| Crystal | Symmetry | Case | Method | Result | experiment |
|---|---|---|---|---|---|
| Cr1 Ni1 O4 (011) | Cmcm, no. 63 | - | HSE06, with the vacuum from r2SCAN+rVV10 | HSE06 electron affinity of the most stable surface 5.50 eV | - |
| Fe5 Pt4 | C2/m, no. 12 | - | r2SCAN meta-GGA | net spin moment 1.84 μB per atom | - |
| In1 O4 P1 | Pmn2$_1$, no. 31 | - | r2SCAN meta-GGA | shear modulus μ 43 GPa; elastic modulus (E) 103 GPa | - |
| F2 O1 Sb2 Sr2 Ti2 | I4/mmm, no. 139 | - | r2SCAN meta-GGA | net spin moment 0.00 μB per atom | - |
| Pt3AgSn4 | P-3m1 | (10-10) surface | r2SCAN meta-GGA | work function φ 4.44 eV | - |
| Mn1 Mo1 P1 | P-62m, no. 189 | - | r2SCAN meta-GGA | net spin moment 0.00 μB per atom | - |
| Ni1 Si3 | R-3m, no. 166 | - | r2SCAN meta-GGA | volume 15.8 Å^3/atom | - |
| Cu2CdGeS4 | I-42m | - | HSE06 hybrid DFT | calculated minimum vertical gap between the valence and conduction bands 1.60 eV | Cu2CdGeS4 (orthorhombic, Pmn21): band gap 2.05 eV |
| Cu1 P2 | P2$_1$/c, no. 14 | - | r2SCAN+rVV10 | shear modulus μ 60 GPa; elastic modulus (E) 151 GPa | - |
| K1 N30 W19 (0001) | P-62m, no. 189 | - | r2SCAN meta-GGA | surface formation energy 0.41 J/m^2 | - |
| SnSbF7 | P-1 | - | r2SCAN meta-GGA | shear modulus μ 11 GPa; elastic modulus (E) 28 GPa | - |
| Mg3Ru2 | P4/mbm | - | r2SCAN meta-GGA | maximum local magnetic moment 0.75 μB; spontaneous magnetization 0.20 T; magnitude of the spin polarization at the Fermi level 10 %; energy by which FM order is favored over the best competing order 13 meV per magnetic atom | - |
| Ni5 Pt1 Zn2 | P-4m2, no. 115 | - | r2SCAN meta-GGA | E$_{form}$ -0.18 eV/atom | - |
| Al1 In1 N2 Ti4 (001) | Pmmn, no. 59 | - | r2SCAN meta-GGA | surface formation energy 1.64 J/m^2 | - |
| As1 Cu1 | P6$_3$/mmc, no. 194 | - | r2SCAN meta-GGA | mass per unit volume 7.28 g/cm³; E$_{coh}$ 3.33 eV/atom; DOS at the Fermi level 0.416 per eV per atom | - |
| Cu2 Ge1 Mg1 Se4 | I-4, no. 82 | - | r2SCAN+rVV10 | calculated band gap 0.54 eV | - |
| BaZnF4 | Cmc21 | - | r2SCAN meta-GGA | E$_{form}$ -3.41 eV/atom | - |
| Bi1 C1 Eu2 | Cc, no. 9 | - | r2SCAN+rVV10 | bulk modulus K 36 GPa | - |
| C1 Li2 N2 | I4/mmm, no. 139 | - | r2SCAN meta-GGA | volume 11.6 Å^3/atom | volume 11.78 Å³/atom (diffraction) |
| Cu1 Lu1 O6 Y2 | P-1, no. 2 | - | r2SCAN meta-GGA | E$_{form}$ -3.06 eV/atom | - |
| Ta3 Te2 | C2/m, no. 12 | - | r2SCAN+rVV10 | E$_{form}$ -0.25 eV/atom | - |
| Ag1 Ir11 Sn10 Te2 | P-3m1, no. 164 | - | r2SCAN meta-GGA | net spin moment 0.00 μB per atom | - |
| Ba1 Li1 S3 Sc1 | Cmcm, no. 63 | - | r2SCAN meta-GGA | mass per unit volume 3.63 g/cm³; formation energy with respect to competing phases 3 meV per atom; E$_{coh}$ 4.91 eV/atom | - |
| Fe15 O16 | P-1, no. 2 | - | r2SCAN+U+rVV10 | volume 10.5 Å^3/atom | - |
| C6 Ga3 Hf9 In1 Sb1 Zr1 | P3m1, no. 156 | - | DFT (PBEsol) | net spin moment 0.00 μB per atom | - |
| Sr4Ga6O12(O2) | R3m | (10-10) surface | r2SCAN meta-GGA | surface formation energy 1.09 J/m^2 | - |
| C4 Hf3 Sc1 (100) | Pm-3m, no. 221 | - | r2SCAN meta-GGA | r2SCAN molecular adsorption energy of NH$_3$ -0.89 eV | - |
| Ca3HgO2(O2)2 | C2 | - | r2SCAN meta-GGA | shear modulus μ 19 GPa; elastic modulus (E) 54 GPa | - |
| As7 Cr7 O48 Sn8 Th1 Ti1 | C2, no. 5 | - | r2SCAN+U | E$_{form}$ -1.98 eV/atom | - |
| Li2GeO3 | C2/c | - | r2SCAN meta-GGA | net spin moment 0.00 μB per atom | - |
| Ca1 Mg1 N4 Sn2 | R-3m, no. 166 | - | r2SCAN+rVV10 | mass per unit volume 6.17 g/cm³; formation energy with respect to competing phases 34 meV per atom; E$_{coh}$ 4.36 eV/atom | - |
| Hf1 Mg2 Te4 | Cmmm, no. 65 | Ag$_{\mathrm{i}}$ defect | r2SCAN+rVV10 | change in cell volume induced by one extra silver atom 19.1 Å³; change in total magnetization of the cell upon insertion of one Ag atom 0.00 μB | - |